{"formula": "nickeline (nickel arsenide)", "sg": "P63/mmc", "case": "external pressure of 10 GPa", "xc": "DFT (PBEsol)", "lowest optical phonon at the zone centre (negative if imaginary) [cm⁻¹]": 139.2}
{"formula": "NiZnTe2", "sg": "R3m", "xc": "DFT (PBEsol)", "volume [Å³ per atom]": 24.8}
{"formula": "PbFe2TiO6", "sg": "R3", "xc": "PW91", "net magnetic moment [μB per atom]": 0.00}
{"formula": "ordered Sc0.5Ga0.5N", "sg": "R-3m", "xc": "PW91", "remark": "doubtful: it includes the strain energy of another functional's geometry", "energy relative to the C2 order [meV/atom]": -16.62}
{"formula": "rutile iridium dioxide", "case": "-1.5% [001] uniaxial strain", "xc": "DFT (PBEsol)", "density of states within about 0.2 eV of the Fermi level [states/eV per atom]": 0.466, "energy relative to the unstrained cell [meV/atom]": 3.867, "uniaxial stress, positive in tension [GPa]": -7.596}
{"formula": "In3PAs2", "sg": "P3m1", "case": "-1% [0001] uniaxial strain", "xc": "DFT (PBE)", "mean transverse strain [%]": 0.232}
{"formula": "K2AgBi", "sg": "Cmcm", "case": "-1.5% [100] uniaxial strain", "xc": "PET-OMAD-S (machine-learned potential)", "energy relative to the unstrained cell [meV/atom]": 0.806, "uniaxial stress, positive in tension [GPa]": -0.509}
{"formula": "KLiMn2O4", "sg": "Pmm2", "xc": "DFT (PBEsol)", "formation energy [eV per atom]": -1.71}
{"formula": "GaAl2N3", "sg": "P3m1", "case": "-3% biaxial strain in the (0001) plane", "xc": "DFT (PBE)", "mean electron effective mass [electron masses]": 0.30}
{"formula": "MgCdZn2O4", "sg": "Pm", "xc": "DFT (PBE)", "theoretical smallest direct gap [eV]": 0.739}
{"formula": "NaI", "sg": "Fm-3m", "case": "+1.2% biaxial strain in the (001) plane", "xc": "DFT (PBEsol)", "density [g/cm³]": 3.740, "mean distance to the nearest neighbour [Å]": 3.181, "shortest distance from I to its first shell of neighbours [Å]": 3.181, "longest distance from I to its first shell of neighbours [Å]": 3.235, "strain normal to the (001) plane [%]": -0.485, "measured": "unstrained NaI (Fm-3m): density = 3.667 g/cm³"}
{"formula": "W3MoSe2Te6", "sg": "Pm", "case": "+1% biaxial strain in the (001) plane", "xc": "PBE+D3(BJ)", "longest distance from Te to its first shell of neighbours [Å]": 2.834, "strain normal to the (001) plane [%]": -1.389}
{"formula": "Ni2Mn5VO12", "sg": "C2/m", "xc": "PBE+U", "lattice constant a [Å]": 10.11, "lattice constant b [Å]": 7.967, "lattice constant c [Å]": 7.043, "β of the conventional cell [°]": 133.5}
{"formula": "B20 AlPt", "sg": "P213", "xc": "DFT (PBE)", "remark": "doubtful", "density of states within about 0.2 eV of the Fermi level [states/eV per atom]": 0.159}
{"formula": "Hf2ZrNb2N5", "sg": "I4mm", "xc": "DFT (PBE)", "lattice constant a [Å]": 3.178, "lattice constant c [Å]": 22.61, "density [g/cm³]": 10.24, "mean distance to the nearest neighbour [Å]": 2.232, "shortest distance from N to its first shell of neighbours [Å]": 2.206, "longest distance from N to its first shell of neighbours [Å]": 2.341}
{"formula": "KNbSe3", "sg": "R3m", "xc": "revPBE", "theoretical band gap [eV]": 0.29}
{"formula": "B3 hafnium mononitride", "xc": "vdW-DF-cx", "density of states at the Fermi level [states/eV per atom]": 0.319, "energy relative to the P63/mmc structure [meV/atom]": 350.9}
{"formula": "ε-tantalum mononitride", "sg": "P-62m", "case": "+1.6% [0001] uniaxial strain", "xc": "LAK", "density of states within about 0.2 eV of the Fermi level [states/eV per atom]": 0.075}
{"formula": "HfZr2TiO8", "sg": "Cmm2", "case": "+2.4% (001) biaxial strain, out-of-plane dimension fixed", "xc": "DFT (PBE)", "energy relative to the unstrained cell [meV/atom]": 16.02, "mean in-plane stress, positive in tension [GPa]": 8.192}
{"formula": "B1 zirconium mononitride", "xc": "optB88-vdW", "elastic constant C44 [GPa]": 115.7, "Poisson's ratio (Hill average)": 0.255, "longitudinal speed of sound in a polycrystal [km/s]": 7.942, "transverse speed of sound in a polycrystal [km/s]": 4.555, "elastic Debye temperature [K]": 655.5, "measured": "C44 = 138 GPa (295 K, neutron scattering), Poisson's ratio = 0.25, Debye temperature = 515 K (B1, calorimetric, computed per mole of metal atoms only, low-temperature specific heat)"}
{"formula": "ordered WS1.5Se0.5", "case": "ultrathin sheet", "xc": "DFT (PBE)", "lattice constant a [Å]": 3.218, "lattice constant b [Å]": 5.569, "mean distance to the nearest neighbour [Å]": 2.438, "height between the outermost atoms [Å]": 3.302, "shortest distance from Se to its first shell of neighbours [Å]": 2.544, "longest distance from Se to its first shell of neighbours [Å]": 2.547}
{"formula": "MgMnSe2", "sg": "P-4m2", "case": "external pressure of 1 GPa", "xc": "DFT (PBE)", "volume [Å³ per atom]": 25.2}
{"formula": "ordered W0.75Mo0.25S2", "sg": "Pmm2", "case": "-1.5% (010) biaxial strain, out-of-plane dimension fixed", "xc": "HSE06@PBE", "theoretical band gap [eV]": 1.32, "measured": "W0.75Mo0.25S2 (alloy, P63/mmc): band gap = 2.27 eV (1 layer, 300 K, scanning tunnelling spectroscopy)"}
{"formula": "germanium oxide (GeO2)", "sg": "C2/c", "case": "(001) plane strained biaxially by -0.5%", "xc": "PBEsol+D3(BJ)", "remark": "doubtful", "hole mass (harmonic mean over directions) [m_e]": 5.284}